Calculated properties

Rb₂Li₂SnO₄ (space group No. 12) by PBEsol → static dielectric constant 11.0
Ba₂LaSbO₆ (space group No. 225) by PBEsol → static dielectric constant 53.0; vs expt.: Ba2LaSbO6 (R-3): static permittivity 15.8 (polycrystal, resonant modes of a filled microwave cavity)
AlP (space group P42/mnm), -1.5% biaxial strain in the (100) plane by LDA → static dielectric constant 10.4; vs expt.: unstrained AlP (F-43m): static permittivity 9.8 (compilation)
RbKLi₂Se₂ (space group No. 99), (110)-plane biaxial strain: +3% by r2SCAN+D3(BJ) → static dielectric constant 8.4
K₂InH₅ (space group No. 123) by r2SCAN+D3(BJ) → static dielectric constant 9.5
AcScSeO6 (space group P312) by r²SCAN → static dielectric constant 15.3
ScAsO₃ (space group No. 160) by r²SCAN → static dielectric constant 9.3
NaZnP (space group No. 187) by PBEsol (remark: doubtful) → static dielectric constant 14.9
HfZr2PbO8 (space group I-42m), at 7.5 GPa by r²SCAN → static dielectric constant 48.5
AlGa2P2Sb (space group Cm) by PBEsol (remark: doubtful) → static dielectric constant 13.8
BaCaIn2Al2Te8 (space group P422), -1% biaxial strain in the (001) plane by r²SCAN → static dielectric constant 12.0
β-NbNO by r2SCAN+D3(BJ) → static dielectric constant 29.4
TiSiC2 (space group R3m), -1% biaxial strain in the (0001) plane by PBEsol (remark: doubtful) → static dielectric constant 21.6
Rb₂K₂Na₄SeS₃ (space group No. 107) by r²SCAN → static dielectric constant 8.4
scheelite scandium orthovanadate, (001)-plane biaxial strain: +1.5% by r2SCAN+D3(BJ) → static dielectric constant 23.3
monoclinic zirconium(IV) molybdate (space group No. 15), uniaxially strained by -1.5% along [001] by PBEsol → static dielectric constant 13.4
K3H2F (space group Immm) by PBEsol → static dielectric constant 7.4
Li₂Al₂SSe₃ (space group No. 5) by r²SCAN → static dielectric constant 6.8
Li₂Ta₂SeS₃ (space group No. 156), uniaxially strained by +0.75% along [11̄00] by PBEsol → static dielectric constant 14.8
Ba₂ZrPbO₆ (space group No. 225), uniaxially strained by -0.5% along [111] by r²SCAN → static dielectric constant 36.6
RbKBr₂F₂ (space group No. 63), (100)-plane biaxial strain: +1.5% by PBEsol → static dielectric constant 10.5
In₄AlP₅ (space group No. 82) by PBEsol (remark: doubtful) → static dielectric constant 13.2
CsKAgAs (space group Ama2) by PBEsol (remark: doubtful) → static dielectric constant 13.1
NaClF (space group No. 139) by r²SCAN → static dielectric constant 6.2
Sb₂O₂S (space group No. 15) by PBEsol (remark: doubtful) → static dielectric constant 134.3
HfTiSi₂S₈ (space group No. 119) by r²SCAN (remark: doubtful) → static dielectric constant 17.8
Zn₃SeS₂ (space group No. 9) by r²SCAN → static dielectric constant 8.9
BeZn₃Te₄ (space group No. 160), applied [11̄00]–[0001] shear of +6.75% by r²SCAN → static dielectric constant 10.0
Rb₂CaCl₂I₂ (space group No. 139), (001)-plane biaxial strain: +1% by r²SCAN → static dielectric constant 7.3
Li₇TaO₆ (space group No. 146) by PBEsol → static dielectric constant 13.0
LiTlS (space group No. 156), applied [0001]–[11̄00] shear of +2.25% by PBEsol → static dielectric constant 15.4
CuGaCl₄ (space group No. 82) by PBEsol → static dielectric constant 5.0